At the r²SCAN level, LiTeF5 (P4/n) shows a clamped-ion permittivity ε∞ computed with the r2SCAN functional of 2.31. According to r2SCAN+U, NiU3O10 (P-1) has a computed minimum direct band gap of 2.14 eV. According to r2SCAN+rVV10, Cl6 Fr2 Lu1 Na1 (Fm-3m) has a ΔHf of -2.50 eV per atom. At the a learned potential, which relaxed it where DFT didn't level, lithium tetrathioantimonate (Cc) shows a volume of the structure optimised with an ML potential alone of 20.79 Å³/atom, a ΔEf (MLIP-only relaxation) of -0.964 eV per atom and an energy above hull after MLIP-only relaxation of 59 meV atom⁻¹. At the r2SCAN+D4 level, Br5 Hg1 I2 Ta1 (P1) shows a magnetic moment per atom of 0.00 Bohr magnetons per atom. According to r2SCAN+U, Cl3 Cr1 Rb1 (C2/c) has a maximal altermagnetic spin-splitting energy of 0.13 eV, a mean altermagnetic spin-splitting energy ⟨ΔE⟩ of 0.037 eV and an altermagnetic (AM) stabilisation energy ΔE = min(E_non-AM) − min(EAM) of 0.0 meV per magnetic atom. At the r2SCAN+rVV10 level, Li2PtSb2 (I41/amd) shows a ΔHf of -0.61 eV per atom. According to r²SCAN, N2 Ru1 Sr2 (I4/mmm) has a computed VBM–CBM gap of 0.00 eV. At the r²SCAN level, As2 Au2 Rb2 Zn1 (C2/m) shows a mean atomic volume of 34.4 Å³/atom. When B2 Pr1 Ru3 (P6/mmm) is measured, the volume is 13.32 Å³/atom (diffraction). According to r²SCAN, B2 Pr1 Ru3 (P6/mmm) has a mean atomic volume of 13.5 Å³/atom. According to r²SCAN, CuNi4O5 (C2/m) has a largest local moment of 1.57 Bohr magnetons, a μ_0M_s of 0.00 T and an E(lowest non-FM order) − E(FM) of -97 meV per magnetic atom. At the PBE level, Zr5RhSb3 (P63/mcm) shows a ΔHf of -0.74 eV per atom.